WAl2 (P6_422, No. 181), at 6 GPa by PBEsol → volume 15 Å³ per atom
BaMg5Cd2 (Immm, No. 71) by MACE-MPA-0 (machine-learned potential) → volume 28 Å³ per atom
KLiMg3O4 (Cm, No. 8) by HSE06 → volume 12 Å³ per atom
CdAuF5 (P-1, No. 2) by r2SCAN → volume 16 Å³ per atom
YNiCu (Pmma, No. 51), +1% biaxial strain in the (100) plane by HSE06 → volume 18 Å³ per atom
RuZr5N5 (C2/m, No. 12) by PET-OMAD-S (machine-learned potential) → volume 12 Å³ per atom
BiSb3As4Se4 (Cm, No. 8) by r2SCAN+D3(BJ) → volume 27 Å³ per atom
FeRh2Al3 (P4/mmm, No. 123) by HSE06 → volume 12 Å³ per atom
Rb2SnH5F (I4mm, No. 107) by r2SCAN → volume 18 Å³ per atom
Au3Sn (I4/mmm) by PBEsol → volume 19 Å³ per atom
Ru2PdNiSiGe3 (P1), P1 order with 17% unlike pairs by PET-OMat-S (machine-learned potential) → volume 15 Å³ per atom
Cs3KAg2P2 (Pm, No. 6) by r2SCAN → volume 34 Å³ per atom
Y3Ni2MnAl3 (P-62m, No. 189), spins parallel by WC → volume 18 Å³ per atom
YSn2 (I41/amd) by LDA → volume 27 Å³ per atom
Ta2W3 (R-3m) by vdW-DF-cx → volume 16 Å³ per atom
Nb4GaO8 (F-43m, No. 216) by TM → volume 12 Å³ per atom
Zr4IrZn3 (Pmmm) by PBEsol → volume 18 Å³ per atom
PtCo2CuAl4 (R-3m, No. 166) by PBEsol → volume 12 Å³ per atom
MoCu2B4 (Immm, No. 71), +1.5% uniaxial strain along [010] by r2SCAN → volume 9 Å³ per atom
Nb11Mo (Cmmm, No. 65) by PBEsol → volume 17 Å³ per atom
β-Lu2Si2O7, at 3 GPa by PET-OMat-S (machine-learned potential) → volume 12 Å³ per atom; vs experiment: Lu2Si2O7 (C2/m) at ambient pressure: volume 12.51 Å³/atom (293 K, diffraction)
MgCu2SiSSe3 (P1, No. 1), P1 order with 67% unlike pairs by r2SCAN → volume 21 Å³ per atom
CrV2ZnN (P4/mmm, No. 123) by r2SCAN (remark: doubtful) → volume 12 Å³ per atom
B2Sb3N4P (I-4m2, No. 119) by rMS-RPBEl → volume 14 Å³ per atom